DFT results

TPSS gives fluorite-type PtGa₂ (under uniaxial strain of +2% in the [001] direction) an atomic volume of 17.6 Å³/atom. Experiment gives unstrained PtGa2 (Fm-3m) a volume of 17.21 Å³/atom (diffraction). r2SCAN predicts that BeSe in #136 (under uniaxial strain of -2% in the [001] direction) has an elastic strain energy of 3.354 meV per atom and a stress along the uniaxial loading direction (positive for tension) of -2.972 GPa. SOGGA predicts that HfMo₃N₄ in #221 has an atomic volume of 10.2 Å³/atom. MACE-MPA-0 (machine-learned potential) gives TiNbVW in #216 an isotropic shear modulus μ (Hill approximation) of 29.96 GPa, a Hill-averaged Young's modulus of 85.04 GPa, a second-order elastic constant C11 of 270.4 GPa, a second-order elastic constant C12 of 128.2 GPa, a second-order elastic constant C44 of 15.29 GPa and a Poisson's ratio from the Hill-averaged bulk and shear moduli of 0.419. HSEsol gives IrRhPt₁₀ in #139 (under 3 GPa) a calculated band gap Eg of 0.00 eV. r2SCAN predicts that HgMn₃S₂Te₂ in #160 (lattice parameters set to HgZn₃S₂Te₂ values) has an average distance from each atom to its closest neighbor of 2.499 Å and a ⟨dNN⟩ (Mn site, 4-fold coordination) of 2.506 Å. rVV10 predicts that HfIn₃N₄ in #221 (ε_biax = +1.6% in the (110) plane) has an atomic volume of 13.6 Å³/atom. HISS gives BaNb₂O₆ in #55 a ΘD (elastic) of 478.8 K.